Computed values

Compound, Symmetry, Case, Functional, Average volume per atom [A^3/atom], observed
SnSb2Te4, "R-3m, No. 166", -, r2SCAN+rVV10, 32.5, volume = 31.94 Å³/atom (diffraction)
ZrKAsSe, "R3m, No. 160", -, r2SCAN, 26.3, -
cerium samarium nitride CeSmN2, "R-3m, No. 166", -, r2SCAN, 16.2, -
CsGdRu4Si4, P4/mmm, -, r2SCAN, 20.8, -
ScHf3N5, Cm, -, r2SCAN, 12.8, -
W13Re12Ga4 intermetallic, "I-43m, No. 217", spin-unpolarized, r2SCAN, 15.7, -
Nb3In, Pm-3n, -, r2SCAN, 18.7, volume = 18.64 Å³/atom (diffraction)
LuNb3O6, P-62m, -, r2SCAN, 12.6, -
Nb5Rh6Sb6, Cm, -, r2SCAN, 20.5, -
TaCo3 intermetallic, "P63/mmc, No. 194", -, r2SCAN, 11.8, TaCo3 (Pm-3m): volume = 12.36 Å³/atom (diffraction)
Mg2Cu intermetallic, "I4/mcm, No. 140", -, r2SCAN, 17.8, Mg2Cu (Fddd): volume = 18.22 Å³/atom (diffraction)
CdZnSn2O6, R3, -, r2SCAN, 12.2, -
vanadium nickel oxide V3NiO, "Cmcm, No. 63", spin-unpolarized, r2SCAN, 11.0, -
magnesium zirconium fluoride MgZrF6, "R-3, No. 148", -, r2SCAN, 15.1, -
Mg4Hf3N7, R3, -, r2SCAN, 11.1, -
terbium silver selenide TbAgSe2, "Pnma, No. 62", -, r2SCAN, 25.8, -
Zn2As2O7, "Fdd2, No. 43", -, r2SCAN, 12.2, "Zn2As2O7 (C2/c): volume = 12.13 Å³/atom (240 K, diffraction)"
MnSn intermetallic, "P6/mmm, No. 191", -, r2SCAN, 20.1, -
LiPt4Cu7, P2/m, -, r2SCAN, 12.8, -
CdInPSe, R3m, -, r2SCAN+rVV10, 26.8, -
Sn2Cu2Ir3Hf3Sc2Sb3, "R3m, No. 160", -, r2SCAN, 20.5, -
ordered TaCoGe0.5Si0.5, "I-42d, No. 122", -, r2SCAN, 14.8, -
Cs8(SH)4(SeH)3F, Pm, no spin, r2SCAN+rVV10, 27.0, -
lithium silver gallium bromide Li2Ag15GaBr18, "P31m, No. 157", spin-unpolarized, r2SCAN+D4, 27.0, -
nickel germanide NiGe2, "Pnnm, No. 58", -, r2SCAN, 15.3, -
HfCs4SeS3, "P-43n, No. 218", -, r2SCAN+rVV10, 38.9, -
lithium magnesium oxide Li6MgO4, "Fd-3m, No. 227", -, r2SCAN, 9.2, -
lanthanum tin antimonide La4SnSb2, "I-42d, No. 122", -, r2SCAN, 33.4, -
Cu2SrGeSe4, "I-42m, No. 121", -, r2SCANh, 23.6, -
WZn4N4Te, "I-4, No. 82", -, r2SCAN, 14.4, -
W4Ni6Pd5, Immm, -, r2SCAN, 13.3, -
InCdCs2OF5, "I4mm, No. 107", -, r2SCAN+rVV10, 17.1, -